DFT results

trigonal Mg2BeZn3Te6 in P3m1, trigonal by PBEsol (remark: without LO-TO splitting) -> highest-frequency Γ mode without LO–TO splitting 460 cm^-1
trigonal RuCo2Ag in P3m1, trigonal by r2SCAN (remark: without LO-TO splitting) -> highest-frequency Γ mode without LO–TO splitting 300 cm^-1
trigonal SrPtTeO6 in P312, trigonal by MACE-MPA-0 (machine-learned potential) (remark: without LO-TO splitting) -> highest-frequency Γ mode without LO–TO splitting 610 cm^-1
rhombohedral CsBrF6 in R-3m, rhombohedral, under biaxial strain of +2.25% in the (11-20) plane, other dimensions fixed by SG4 (remark: without LO-TO splitting) -> highest-frequency Γ mode without LO–TO splitting 549 cm^-1; vs experimental value: unstrained CsBrF6 (R-3): highest zone-centre phonon = 562 cm⁻¹ (powder, Raman)
Al2PSb in R3m, +0.75% uniaxial strain along [0001] by HSE06 (remark: without LO-TO splitting) -> highest-frequency Γ mode without LO–TO splitting 436 cm^-1
monoclinic ordered CuInS1.5Te0.5 in C2, monoclinic, [100]–[010] shear strain: +2.4% by PBEsol (remark: without LO-TO splitting) -> highest-frequency Γ mode without LO–TO splitting 303 cm^-1
tetragonal AuCuAl2Se4 in I-4, tetragonal by PBEsol (remark: without LO-TO splitting) -> highest-frequency Γ mode without LO–TO splitting 361 cm^-1
Ca2Ni3 in P-3m1, on the lattice of Sr2Ni3 by r2SCAN (remark: without LO-TO splitting) -> highest-frequency Γ mode without LO–TO splitting 258 cm^-1
Mn2FeNi in Pmm2 by MEAM (force field) (remark: without LO-TO splitting) -> highest-frequency Γ mode without LO–TO splitting 250 cm^-1
tetragonal NaH2N in P-421m, tetragonal, (001)-plane biaxial strain: -1% by PBEsol+D3(BJ) (remark: without LO-TO splitting) -> highest-frequency Γ mode without LO–TO splitting 3195 cm^-1; vs experimental value: unstrained NaH2N (Fddd): highest zone-centre phonon = 3261 cm⁻¹ (powder, 295 K, Raman spectroscopy)
Ti3Pt4 in I4/mmm, +1.6% uniaxial strain along [100], other dimensions held by PET-MAD-S 1.6 (machine-learned potential) (remark: without LO-TO splitting) -> highest-frequency Γ mode without LO–TO splitting 243 cm^-1
α-BeO, (10-10)-plane biaxial strain: -2% by PBEsol (remark: without LO-TO splitting) -> highest-frequency Γ mode without LO–TO splitting 892 cm^-1; vs experimental value: unstrained BeO (bromellite, P63mc): highest zone-centre phonon = 1097 cm⁻¹ (Raman)
HfAu2Cu in P4/mmm, on the lattice of TaAu2Cu by PBEsol (remark: without LO-TO splitting) -> highest-frequency Γ mode without LO–TO splitting 203 cm^-1
Ru2AgGa4 in I4/mmm by HSE06 (remark: without LO-TO splitting) -> highest-frequency Γ mode without LO–TO splitting 253 cm^-1
zinc-blende GaSb in F-43m by PBEsol (remark: without LO-TO splitting) -> highest-frequency Γ mode without LO–TO splitting 220 cm^-1; vs experimental value: highest zone-centre phonon = 226 cm⁻¹ (by Raman scattering, on a bulk sample)
PbCd2ZnSe4 in Pm by PET-MAD-S 1.6 (machine-learned potential) (remark: without LO-TO splitting) -> highest-frequency Γ mode without LO–TO splitting 210 cm^-1
ZrAuAl in P63/mmc, +3% uniaxial strain along [11-20], other dimensions held by PET-OMAD-S (machine-learned potential) (remark: without LO-TO splitting) -> highest-frequency Γ mode without LO–TO splitting 310 cm^-1
orthorhombic Sr3GeO4 in Amm2, orthorhombic by vdW-DF2 (remark: without LO-TO splitting) -> highest-frequency Γ mode without LO–TO splitting 445 cm^-1
Cs2KZrOF5 in I4mm by r2SCAN (remark: without LO-TO splitting) -> highest-frequency Γ mode without LO–TO splitting 765 cm^-1
cubic Ti4BN3 in Pm-3m, cubic by PBEsol (remark: without LO-TO splitting) -> highest-frequency Γ mode without LO–TO splitting 672 cm^-1
tetragonal RhSn2 in I4/mcm, tetragonal, (001)-plane biaxial strain: +1% by MACE-MPA-0 (machine-learned potential) (remark: without LO-TO splitting) -> highest-frequency Γ mode without LO–TO splitting 157 cm^-1
orthorhombic MoAl in Cmcm, orthorhombic by PET-MAD-S 1.6 (machine-learned potential) (remark: without LO-TO splitting) -> highest-frequency Γ mode without LO–TO splitting 412 cm^-1
Cs2Na2TiTe4 in C222 by PBEsol (remark: without LO-TO splitting) -> highest-frequency Γ mode without LO–TO splitting 283 cm^-1
tetragonal LaAgTe in P4/nmm, tetragonal by HISS (remark: without LO-TO splitting) -> highest-frequency Γ mode without LO–TO splitting 145 cm^-1
rhombohedral RbNaPtH2 in R3m, rhombohedral by r2SCAN (remark: without LO-TO splitting) -> highest-frequency Γ mode without LO–TO splitting 2062 cm^-1
hexagonal Mg4Pt2GaGe in P-6m2, hexagonal by PBEsol (remark: without LO-TO splitting) -> highest-frequency Γ mode without LO–TO splitting 329 cm^-1
trigonal MgPbSnS3 in P3m1, trigonal by PET-OMat-S (machine-learned potential) (remark: without LO-TO splitting) -> highest-frequency Γ mode without LO–TO splitting 266 cm^-1
orthorhombic RaAlInTe4 in I222, orthorhombic, -1.2% strain applied along the [100] axis by PBEsol (remark: without LO-TO splitting) -> highest-frequency Γ mode without LO–TO splitting 303 cm^-1
Y2In3Ga3As8 in P3m1 by r2SCAN (remark: without LO-TO splitting) -> highest-frequency Γ mode without LO–TO splitting 270 cm^-1
cubic TiRh7 in Fm-3m, cubic, (001)-plane biaxial strain: +2% by GFN1-xTB (tight binding) (remark: without LO-TO splitting) -> highest-frequency Γ mode without LO–TO splitting 215 cm^-1
monoclinic InVO4 in C2/m, monoclinic by PBEsol (remark: without LO-TO splitting) -> highest-frequency Γ mode without LO–TO splitting 958 cm^-1; vs experimental value: InVO4 (Cmcm): highest zone-centre phonon = 918 cm⁻¹ (Raman)
Na2InNbO4 in I-42m by r2SCAN (remark: without LO-TO splitting) -> highest-frequency Γ mode without LO–TO splitting 802 cm^-1